Simulation summary

Formula	Symmetry	Functional	Formation energy [eV/atom]	experiment
CrB-type ZrAl	Cmcm	DFT (r2SCAN)	-0.52	formation enthalpy -106 kJ/mol (Knudsen effusion)
CaPbF6	No. 225	DFT (r2SCAN)	-2.90	-
La4CoSn	No. 12	DFT (r2SCAN)	-0.37	-
Sc3CoSi3	No. 12	DFT (r2SCAN)	-0.84	-